First-principles data

When ZrSi2O6 in C2/c is calculated with HSE06 hybrid DFT, the computed smallest direct band-gap energy E_g,dir is 6.88 eV and the computed E_g (with SOC) is 6.79 eV.
We ran HSE06 hybrid DFT on galenobismutite (PbBi₂S₄) and found that its computed smallest direct band-gap energy E_g,dir is 1.64 eV.
We ran r2SCANh on Ba₄Nb₂O₉ in P6₃/m, hexagonal and found that its computed smallest direct band-gap energy E_g,dir is 4.98 eV, its density is 5.52 g/cm^3 and its decomposition energy (negative if stable) is -8 meV/atom.
We ran optB86b-vdW on BiAsTe3 in P21/m and found that its computed smallest direct band-gap energy E_g,dir is 0.69 eV.
When InAsTe₃ in P2₁/c, monoclinic is calculated with HSE06 hybrid DFT, the computed smallest direct band-gap energy E_g,dir is 1.61 eV, the computed E_g (with SOC) is 1.41 eV, the density is 4.93 g/cm^3 and the decomposition energy (negative if stable) is 100 meV/atom.
We ran HSE06 hybrid DFT on ordered Ga₀.₂₅Al₀.₇₅N in Pmn2₁, orthorhombic and found that its computed smallest direct band-gap energy E_g,dir is 4.98 eV, its density is 4.04 g/cm^3 and its decomposition energy (negative if stable) is 2 meV/atom. In the lab, Ga0.25Al0.75N (alloy, wurtzite, P63mc) shows a band gap of 5.25 eV (film, 300 K, deep-UV photoluminescence).
When Tl₂Ca₃I₈ in C2/m, monoclinic is calculated with HSE06 hybrid DFT, the computed smallest direct band-gap energy E_g,dir is 4.34 eV and the computed E_g (with SOC) is 3.73 eV.
When Al₂SiO₅ in Pnnm, orthorhombic is calculated with HSE06 hybrid DFT, the computed smallest direct band-gap energy E_g,dir is 6.85 eV. In the lab, it shows a band gap of 9.2 eV (andalusite, 300 K, normal-incidence specular reflectance).
When GaOF in Pmn21 is calculated with HSE06 hybrid DFT, the computed smallest direct band-gap energy E_g,dir is 4.11 eV and the computed E_g (with SOC) is 4.11 eV.
We ran r2SCAN meta-GGA on wurtzite-derived zinc silicon nitride and found that its computed smallest direct band-gap energy E_g,dir is 4.15 eV.
When Cd2GeSiAs4 in I-4 is calculated with HSE06 hybrid DFT, the computed smallest direct band-gap energy E_g,dir is 1.01 eV.
We ran HSE06 hybrid DFT on CuMg₂AlSe₄ in I4̄, tetragonal and found that its computed smallest direct band-gap energy E_g,dir is 2.76 eV.
We ran HSE06 hybrid DFT on LaCuOTe in P4/nmm and found that its computed smallest direct band-gap energy E_g,dir is 2.29 eV, its computed E_g (with SOC) is 2.06 eV, its density is 6.99 g/cm^3 and its decomposition energy (negative if stable) is -20 meV/atom. When it is measured, the band gap is 2.31 eV (P4/nmm, 298 K, bulk) and the band gap is 2.31 eV (298 K, bulk sample).
When BeGeAsP in Cc, monoclinic is calculated with HSE06 hybrid DFT, the computed smallest direct band-gap energy E_g,dir is 1.73 eV.
When CuGa₃As₂Te₂ in P4̄m2, tetragonal is calculated with HSE06 hybrid DFT, the computed smallest direct band-gap energy E_g,dir is 0.86 eV.
When InSe₃ in P2/c, monoclinic is calculated with HSE06 hybrid DFT, the computed smallest direct band-gap energy E_g,dir is 2.05 eV, the density is 4.09 g/cm^3 and the decomposition energy (negative if stable) is 71 meV/atom.